Computed values

Zr2TaNb6Pb [No. 51] by PBEsol -> density 9.85 g/cm³, states at Fermi level 1.22 per eV per atom
Na12Sr2Ca(CN2)9 [P-3m1] by r2SCAN -> density 2.49 g/cm³, energy above competing phases -11 meV/atom, cohesive energy 4.85 eV/atom
La2AlI3(0001) surface [No. 164] by r2SCAN -> surface energy 0.03 J/m2
Co4Al2O9 [P-3c1], temperature: 300 by Boltzmann equation in r2SCAN -> mean lattice thermal conductivity at 300 K by the Boltzmann equation in r2SCAN 43.66 W/(m K), lattice thermal conductivity in r2SCAN at 300 K in the worst direction 40.2 W/(m K), ratio of the best direction's lattice thermal conductivity to the worst's at 300 K by the Boltzmann equation in r2SCAN 1.13, mean width of the phonons, as a share of their frequency, at 300 K by the Boltzmann equation in r2SCAN 0.40 %, share of the lattice thermal conductivity that is tunnelling between modes at 300 K by the Boltzmann equation in r2SCAN 0.97 %
TlInS2-II [R-3m] by HSE06 -> calculated least direct gap 1.90 eV [expt.: TlInS2 (layered, C2/c): smallest direct gap = 2.58 eV (10 K, absorption and reflection spectroscopy)]
Tl2InTaSe4 [I-42m] by r2SCAN+rVV10 -> formation energy -0.63 eV/atom
KAu3SnSi2Te6 [No. 149] by G0W0 with spin-orbit coupling -> calculated band gap 1.26 eV
Bi4WO8Te [P-42m] by r2SCAN -> magnetic moment 0.00 μB/atom